| crystal | space group | functional | formation energy [eV/atom] | expt. |
|---|---|---|---|---|
| cubic CeTi7Fe8 intermetallic | Pm-3m | r2SCAN meta-GGA | -0.10 | - |
| monoclinic CuNi2Sb2O6(OH)4 | P21/c | r2SCAN meta-GGA | -1.23 | - |
| LiMgNi6C2 | Fm-3m | DFT (PBE) | -0.10 | - |
| monoclinic rubidium tetrabromoaurate (RbAuBr4) | P21/c | DFT (PBEsol) | -0.74 | formation enthalpy = -497.5 kJ/mol (isoperibol solution calorimetry) |
| MnNbBr6 | P-31m | r2SCAN+U | -1.11 | - |
| K2Mg2AsP | P4/nmm | r2SCAN+rVV10 | -0.83 | - |
| orthorhombic NaCdP (sodium cadmium phosphide) | Pnma | HSE06 hybrid DFT | -0.40 | - |
| triclinic Li3Ni2F9 (lithium nickel fluoride) | P1 | r2SCAN+U | -2.41 | - |